Compound  Space group  System  Theory  Remark  Result  experiment
ZrTiO₄  Cmmm, #65  -  PBE  -  calculated direct band gap 2.193 eV  ZrTiO4 (alloy, Pbcn): band gap 3.65 eV (diffuse reflectance at room temperature)
Ge₂Bi₂Te₅  Cm, #8  (001) biaxial strain, ε = +1.6%  PBEsol  -  calculated band gap 0.16 eV  -
Li₂Ca₄ZnCd  R3̄m, #166  -  PBEsol  -  density of states within about 0.2 eV of the Fermi energy 0.974 states/eV per atom  -
Ti6MgAlC2  P4/mmm  -  MACE-MPA-0 (machine-learned potential)  -  atomic volume 14.8 Å3/atom  -
NbMo  R3̄m, #166  -  PBEsol  -  atomic volume 16.7 Å3/atom  -
Ni₃Cu₃Sn₂  Amm2, #38  (001) biaxial strain, ε = -3%  PBE  -  atomic volume 13.4 Å3/atom  -
V₂NbCN₂  Pm, #6  -  r2SCAN  -  formation energy per atom -0.90 eV atom⁻¹  -
FeBi₂Se₄  -  2D slab, in-plane εxx = εyy = +1.5%  LDA  doubtful  density of states within about 0.2 eV of the Fermi energy 0.847 states/eV per atom  -
CdSnCuO₃  P4mm, #99  -  r2SCAN  doubtful  density of states within about 0.4 eV of the Fermi energy 0.234 states/eV per atom  -
SrMn₂Sb₂O₈  R3̄, #148  -  PBE+U  -  formation energy per atom -2.04 eV atom⁻¹  -
Sr2BN2Br  R-3m  -3% biaxial strain in the (0001) plane  PBEsol  -  cell parameter a 3.963 Å; unit-cell parameter c 27.11 Å; density 3.971 g/cm3; average nearest-neighbour interatomic distance 2.030 Å; shortest bond length from Br to its first coordination sphere 3.235 Å; maximum distance from Br to its first-shell neighbors 3.235 Å  unstrained Sr2BN2Br (trigonal): density 3.77 g/cm³ (X-ray density); unstrained Sr2BN2Br (R-3m): a = 4.117 Å (powder X-ray diffraction)
SbBN2  P-3m1  +4.5% uniaxial strain along [0001]  rev-vdW-DF2  -  electron effective mass m* 0.52 m_e  -